{"compound": "Cs1 Li1 Na1 S4 Ta1", "space_group": "I-4", "system": "at 2 GPa", "method": "SCAN0", "computed min. direct gap [eV]": 4.595}
{"compound": "Ag5BrI4", "space_group": "I4/mmm", "system": "+1% biaxial strain in the (110) plane", "method": "DSH+SOC", "computed min. direct gap [eV]": 3.445}
{"compound": "Br4 Ca1 Li2", "space_group": "C2/m", "method": "r2SCAN+D3(BJ)-ATM", "computed min. direct gap [eV]": 5.432}
{"compound": "InTe", "space_group": "R-3m", "system": "-0.8% biaxial strain in the (0001) plane", "lab value": "unstrained InTe (tetragonal TlSe-type, I4/mcm): band gap = 0.4 eV (77 K, scanning tunnelling spectroscopy)", "method": "rev-vdW-DF2", "computed min. direct gap [eV]": 0.228}
{"compound": "K2 Li1 Na1 Se2", "space_group": "P-4m2", "system": "fixed K2NaLiS2 cell", "method": "hybrid DFT (HSE06)", "computed min. direct gap [eV]": 3.924}
{"compound": "Sr2CuInO3S", "space_group": "P4/nmm", "lab value": "band gap = 2.29 eV (powder, diffuse reflectance)", "method": "HISS+SOC", "computed min. direct gap [eV]": 2.745}
{"compound": "alpha-MoO3", "space_group": "Pnma", "system": "on the lattice of TeO3", "lab value": "MoO3 (orthorhombic alpha-MoO3, Pnma): smallest direct gap = 3.2 eV (nanostructure, diffuse reflectance spectroscopy)", "method": "hybrid DFT (HSE06)", "computed min. direct gap [eV]": 1.735}
{"compound": "C3BrN", "space_group": "P21/m", "system": "at 2 GPa", "method": "DD-r2SCANH", "computed min. direct gap [eV]": 5.720}
{"compound": "In2 N6 Sc3 Y1", "space_group": "P3m1", "method": "optB86b-vdW", "computed min. direct gap [eV]": 0.958}
{"compound": "GaAlN2", "space_group": "P4/nmm", "system": "at 8 GPa", "method": "DD-RSH-CAM", "computed min. direct gap [eV]": 4.492}
{"compound": "N9 Sb1", "space_group": "R-3", "system": "at 4 GPa", "method": "ωB97X", "computed min. direct gap [eV]": 7.554}
{"compound": "P", "space_group": "Amm2", "system": "+1% biaxial strain parallel to (001)", "lab value": "unstrained P (black phosphorus, Cmce): band gap = 0.3 eV (direct)", "method": "r2SCAN+D3(BJ)", "computed min. direct gap [eV]": 1.366}
{"compound": "In2 O6 Ti1 Zn1", "space_group": "R3", "system": "uniaxial [0001] strain of -3%", "method": "hybrid DFT (HSE06)", "computed min. direct gap [eV]": 4.226}
{"compound": "Hf2 S1 Se5 Zr1", "space_group": "P3m1", "system": "-1.5% strain along the [11-20] axis, no transverse cell relaxation", "method": "DFT (r2SCAN)", "computed min. direct gap [eV]": 1.115}
{"compound": "HfZr2TiO8", "space_group": "Pm", "system": "at 1.5 GPa", "method": "HISS", "computed min. direct gap [eV]": 6.195}
{"compound": "Ga3Al2N5", "space_group": "I-4m2", "lab value": "Al0.4Ga0.6N (alloy, wurtzite, P63mc): band gap = 4.22 eV (film, 295 K, optical transmission)", "method": "DD-r2SCANH", "computed min. direct gap [eV]": 4.471}